First-principles data

With MACE-MPA-0 (machine-learned potential), we obtain for NaLi3PtO4 [P1] a cell volume per atom of 11.9 Å³ per atom.
Calculations on W<sub>2</sub>CrSe<sub>4</sub>Te<sub>2</sub> [P3m1, trigonal] (at 4 GPa) with rev-vdW-DF2 yield a cell volume per atom of 20.6 Å³ per atom.
With MS0, we obtain for FeIn<sub>4</sub> [Im-3m, cubic] a cell volume per atom of 22.3 Å³ per atom.
In the lab, C3H6N2S (P21/c) at ambient pressure shows a volume of 9.55 Å³/atom (120 K, diffraction). Calculations on C<sub>3</sub>H<sub>6</sub>N<sub>2</sub>S [P2<sub>1</sub>/c, monoclinic] (at 1 GPa) with PET-OMAD-S+D3(BJ) (machine-learned potential) yield a cell volume per atom of 8.2 Å³ per atom.
Calculations on C<sub>6</sub>H<sub>6</sub>Br<sub>2</sub>N<sub>2</sub>O [P-1, triclinic] with MACE-MPA-0+D3(BJ) (machine-learned potential) (remark: doubtful: it relaxed to a cell whose proportions differ from the given one's by over 8%) yield a cell volume per atom of 12.9 Å³ per atom.
Calculations on MgPb<sub>4</sub>S<sub>5</sub> [R-3m, rhombohedral] (-1% uniaxial strain along [11-20]) with PET-MAD-S 1.6 (machine-learned potential) yield a cell volume per atom of 24.8 Å³ per atom.
With SOGGA, we obtain for Mo2WGe2 [P4/mbm] a cell volume per atom of 14.9 Å³ per atom.
Calculations on Hf<sub>6</sub>PtSn [P-3, trigonal] (+3% biaxial strain in the (0001) plane) with PET-OMat-S (machine-learned potential) yield a cell volume per atom of 21.5 Å³ per atom.
With SevenNet-l3i5 (machine-learned potential), we obtain for Ag3GeTe4 [Pmn21] a cell volume per atom of 32.2 Å³ per atom.
Calculations on YGa<sub>3</sub> [Pm-3m, cubic] with PET-MAD-S 1.6 (machine-learned potential) yield a cell volume per atom of 19.3 Å³ per atom.
With MACE-MPA-0 (machine-learned potential), we obtain for Cu5Hg2Al [I4/mmm] a cell volume per atom of 14.7 Å³ per atom.
Calculations on Rh5Al3 [Cmmm] (+1% biaxial strain in the (010) plane) with r²SCAN yield a cell volume per atom of 13.7 Å³ per atom.
Calculations on NbMoAl<sub>6</sub> [Cmmm, orthorhombic] with PBEsol yield a cell volume per atom of 15.2 Å³ per atom.
In experiments on unstrained CaO (Fm-3m), the volume is 13.92 Å³/atom (300 K, diffraction). With rVV10, we obtain for rock-salt CaO (-1.2% biaxial strain in the (110) plane) a cell volume per atom of 13.8 Å³ per atom.
Calculations on AlGa<sub>4</sub>NP<sub>4</sub> [R3m, rhombohedral] (-1.5% biaxial strain in the (0001) plane) with LDA yield a cell volume per atom of 17.5 Å³ per atom.
Measurements on unstrained BaZn2As2 (Pnma) find a volume of 23.19 Å³/atom (diffraction). With PBEsol, we obtain for BaZn<sub>2</sub>As<sub>2</sub> [P-3m1, trigonal] (-2% biaxial strain in the (0001) plane) a cell volume per atom of 22.8 Å³ per atom.
With MACE-MPA-0 (machine-learned potential), we obtain for Zr4InBi [Cmmm] a cell volume per atom of 22.8 Å³ per atom.
Calculations on ScPtAuCu [Pmmm, orthorhombic] (+0.75% biaxial strain in the (001) plane) with PBEsol yield a cell volume per atom of 15.6 Å³ per atom.
Calculations on Au3InBi [P3m1] (+1% biaxial strain in the (0001) plane) with PBEsol yield a cell volume per atom of 22.6 Å³ per atom.
As measured, CoFe (Pm-3m) has a volume of 11.66 Å³/atom (diffraction). Calculations on B2 CoFe with PBEsol yield a cell volume per atom of 11.1 Å³ per atom.
Calculations on Y<sub>6</sub>AsP<sub>4</sub>Bi [C2/m, monoclinic] with PBEsol yield a cell volume per atom of 23.6 Å³ per atom.
Measurements on CO2 (Pa-3) find a volume of 14.82 Å³/atom (150 K, diffraction). Calculations on dry ice (CO<sub>2</sub>) with LDA yield a cell volume per atom of 12.2 Å³ per atom.
In the lab, unstrained SnSe2 (P-3m1) shows a volume of 25.73 Å³/atom (diffraction). Calculations on 1T-SnSe<sub>2</sub> (-0.75% biaxial strain in the (10-10) plane) with CHGNet 0.3.0+D3(BJ) (machine-learned potential) yield a cell volume per atom of 24.5 Å³ per atom.
Calculations on Co2RhNi2Al5 [P4mm] with r²SCAN (remark: doubtful) yield a cell volume per atom of 12.0 Å³ per atom.